Crystal & Space group & System & Theory & Remark & Result & experiment \\
\hline
Ba₂CN₂F₂ & P3̄m1 & - & PET-MAD-S 1.6 (machine-learned potential) & without LO-TO splitting & highest zone-center phonon frequency 2047 cm⁻¹ & - \\
Mg₂Zn₃S₄Te & R3m & -1.5% biaxial strain in the (0001) plane & SevenNet-0 (machine-learned potential) & without LO-TO splitting & highest zone-center phonon frequency 378 cm⁻¹ & - \\
baddeleyite-type NbNO & - & - & optB86b-vdW & - & volume 11.0 Å³ per atom & volume = 10.65 Å³/atom (diffraction) \\
SrLiZn & P4/nmm & - & r2SCAN & - & volume 27.6 Å³ per atom & - \\
Ba₂Mg₂SeS₃ & Pmm2 & - & LDA & - & volume 24.8 Å³ per atom & - \\
Al₅C₃N & P6₃mc & +0.5% uniaxial strain along [11-20] & PBEsol & - & static dielectric constant 15.4 & - \\
ZrGeO₄ & I4̄m2 & on the lattice of ZrSnO4 & AK13 & - & computed smallest direct gap 2.951 eV & - \\
CaPdCu & Imma & - & PBEsol & - & lowest optical phonon at the zone centre (negative if imaginary) 99.64 cm⁻¹; electron-phonon coupling constant λ 0.127; electrons' mean free path at 300 K 23.47 nm & - \\
Na2HgSiS4 & I-42m & -4.5% uniaxial strain along [110] & optPBE-vdW & without LO-TO splitting & highest zone-center phonon frequency 518 cm⁻¹ & - \\
Ag₂CuSn & Imm2 & - & PBEsol & - & resistivity at 300 K 9.5 μΩ cm & - \\
SrNiAuZn₂ & Cmcm & - & HSE06 & - & formation energy -0.32 eV per atom & - \\
NaCaClBr₂ & Cmcm & - & PBEsol & - & hole mass (harmonic mean over directions) 1.275 m_e; shear modulus (Hill average) 8.33 GPa; Young's modulus (Hill average) 22.28 GPa; highest zone-centre vibration of the computed cell 235.1 cm⁻¹; Poisson's ratio (Hill average) 0.338; longitudinal speed of sound in a polycrystal 3.274 km/s & - \\
ScTiSnN & P-6m2 & - & LDA & - & density of states within about 0.2 eV of the Fermi level 0.512 states/eV per atom & - \\
InBrI2 & Cm & - & r2SCAN+D3(BJ) & without LO-TO splitting & highest zone-center phonon frequency 248 cm⁻¹ & - \\
WMoAgAl₉ & P312 & - & PBEsol & - & computed band gap 0.00 eV & - \\
Bi₃AsS₃Te₃ & Pm & on the lattice of Bi3SbS3Te3 & PET-OMat-S+D3(BJ) (machine-learned potential) & - & lowest optical phonon at the zone centre (negative if imaginary) -109.5 cm⁻¹ & - \\
Ru₃ZnSi₂ & P4/mmm & - & PBEsol & - & computed band gap 0.00 eV & - \\
CuGa3P2Te2 & P-4m2 & on the lattice of CuGa3P2Se2 & HSE06 & - & mean distance to the nearest neighbour 2.365 Å; mean distance from the Te site to its 4 nearest neighbours 2.484 Å & - \\
CsCl₂ & I4/mmm & -1.5% uniaxial strain along [100], other dimensions held & PBEsol & without LO-TO splitting & highest zone-center phonon frequency 344 cm⁻¹ & - \\
SbN₂S₂ & C2/m & - & HSE06+D3(BJ) & - & computed band gap 0.00 eV & - \\
TiPdGeSi & Pmn21 & - & vdW-DF-cx & - & density of states within about 0.2 eV of the Fermi level 0.478 states/eV per atom & - \\
Sc2In3Ga3N8 & P3m1 & - & PBEsol & - & hole mass (harmonic mean over directions) 0.404 m_e; shear modulus (Hill average) 60.95 GPa; Young's modulus (Hill average) 161.4 GPa; elastic constant C11 239.8 GPa; elastic constant C12 109.8 GPa & - \\
XeF₂ & I4/mmm & - & DSH+SOC & - & computed smallest direct gap 7.344 eV & - \\
Mo₃S₄SeTe & Cm & at 4 GPa & r2SCAN+D3(BJ) & - & volume 18.3 Å³ per atom & - \\
HfTa₂Ru₃ & P4/mmm & - & PBEsol & without LO-TO splitting & highest zone-center phonon frequency 175 cm⁻¹ & - \\
MnRuRhGe & F-43m & - & PBEsol & - & net magnetic moment 1.00 μB per atom & - \\
AgCu₂SbTe₄ & I4̄2m & - & rev-vdW-DF2 & - & density of states within about 0.2 eV of the Fermi level 0.395 states/eV per atom & - \\
ZnAl₂ZrN₄ & Pm & - & LDA & - & volume 11.6 Å³ per atom & - \\
NiAs-type ScTe & - & - & r2SCAN & - & bulk modulus 66 GPa & - \\
LaPt₄Ag & F4̄3m & - & r2SCAN & - & computed band gap 0.00 eV & - \\
ZnGa₂SiO₆ & P3̄m1 & - & r2SCAN+D3(BJ) & - & volume 10.6 Å³ per atom & - \\
SrYAlGa₃ & R3m & - & HSE06 & - & volume 21.2 Å³ per atom & - \\